Calculated properties

CoRhAs₂P₂ in #7; DFT-PBEsol; average volume per atom: 15 Å³/atom
Cs₃RbSr₄Sb₄ in #107; DFT-HSE06; average volume per atom: 48 Å³/atom
BePbSb2 in I-42d; PET-OMAD-S (machine-learned potential); average volume per atom: 29 Å³/atom
CdZn₂HgS₃Se in #1; MACE-MPA-0 (machine-learned potential); average volume per atom: 24 Å³/atom
hafnium(IV) selenide in #166; rVV10; average volume per atom: 26 Å³/atom
MgAlScCd in #139; r²SCAN-L; average volume per atom: 20 Å³/atom
PtHg in P4/mmm; DFT-PBEsol; average volume per atom: 17 Å³/atom; vs measured: volume 16.88 Å³/atom (diffraction)
KNaZnSe₂ in #15; PET-OMat-S (machine-learned potential); average volume per atom: 29 Å³/atom
Rb₂PdBr₂ClI in #38; DFT-r2SCAN; average volume per atom: 38 Å³/atom
Ba₂Ag₂Al₂Ga₃Sn in #5; DFT-r2SCAN; average volume per atom: 24 Å³/atom
Cd₃Zn₂SeTe₄ in #8; Stillinger-Weber (force field); average volume per atom: 30 Å³/atom
Mo3WPt8 in C2/m; DFT-r2SCAN; average volume per atom: 15 Å³/atom
Ti₃NbC₂N₂ in #160; DFT-r2SCAN; average volume per atom: 10 Å³/atom
LiBeAs in #186; MACE-MPA-0 (machine-learned potential); average volume per atom: 14 Å³/atom; vs measured: LiBeAs (P4/nmm): volume 14.57 Å³/atom (diffraction)
Y8C2SeS3 in C2/m; PET-OMAD-S (machine-learned potential); average volume per atom: 23 Å³/atom
tetragonal barium iron arsenide; DFT-PBEsol; average volume per atom: 19 Å³/atom; vs measured: volume 20.43 Å³/atom (293 K, diffraction)